Computed values

We ran HSE06@PBE on Ga2CS in R3m, rhombohedral (uniaxially strained by -1% along [0001]) and found that its calculated minimum direct band gap is 2.107 eV. We ran r2SCAN+rVV10 on PbSb2Nb2O9 in I4/mmm, tetragonal and found that its calculated minimum direct band gap is 2.466 eV. When Ba2LaNbSe6 in C2/m is calculated with PBE0@PBE, the calculated minimum direct band gap is 2.081 eV. When Cd2SSe in P-4m2, tetragonal is calculated with PBE, the calculated minimum direct band gap is 0.802 eV. We ran HSE03 on scandium mononitride in P63mc, hexagonal (lattice parameters set to InN values) and found that its calculated minimum direct band gap is 3.944 eV. In the lab, unstrained ScN (rock-salt, Fm-3m) shows a smallest direct gap of 2.1 eV. We ran HSE06@PBE on LiBiO3 in R-3c (-3% biaxial strain in the (0001) plane) and found that its calculated minimum direct band gap is 1.977 eV. In the lab, unstrained LiBiO3 (Pccn) shows a band gap of 1.63 eV. We ran HSE06 on 6H-silicon carbide (P63mc starting geometry (form 1)) and found that its calculated minimum direct band gap is 4.175 eV. Experiment gives SiC (3C, F-43m) a smallest direct gap of 5.8 eV (X5v-X1c critical point transition, assigned with band calculation, reflectivity). We ran PBEsol on AlTaO4 in C2/m (-2.25% uniaxial strain along [010], other dimensions held) and found that its calculated minimum direct band gap is 4.464 eV. We ran HSEsol on KLaTiO4 in I4mm, tetragonal and found that its calculated minimum direct band gap is 3.569 eV. Experiment gives KLaTiO4 (P4/nmm) a band gap of 4.09 eV (powder). We ran PBE on Zn6CN2Te in Pmn21, orthorhombic (+3.6% (100) biaxial strain, out-of-plane dimension fixed) and found that its calculated minimum direct band gap is 0.586 eV. We ran HSE03 on TiGeO4 in Cmmm, orthorhombic and found that its calculated minimum direct band gap is 2.530 eV. When InAl3N4 in P3m1, trigonal (-1% (0001) biaxial strain) is calculated with HSE06@PBE, the calculated minimum direct band gap is 2.515 eV. When GeSnO3 in Amm2, orthorhombic is calculated with HSE06, the calculated minimum direct band gap is 3.855 eV. We ran HSE06@PBE on Ga5AlN6 in Cm, monoclinic and found that its calculated minimum direct band gap is 3.293 eV. When ZnO in F-43m is calculated with WC, the calculated minimum direct band gap is 0.598 eV. In the lab, it shows a band gap of 3.27 eV (zinc blende). When Ba2YCu5S6 in C2/m, monoclinic (+1.5% (100) biaxial strain) is calculated with HSE06, the calculated minimum direct band gap is 2.201 eV.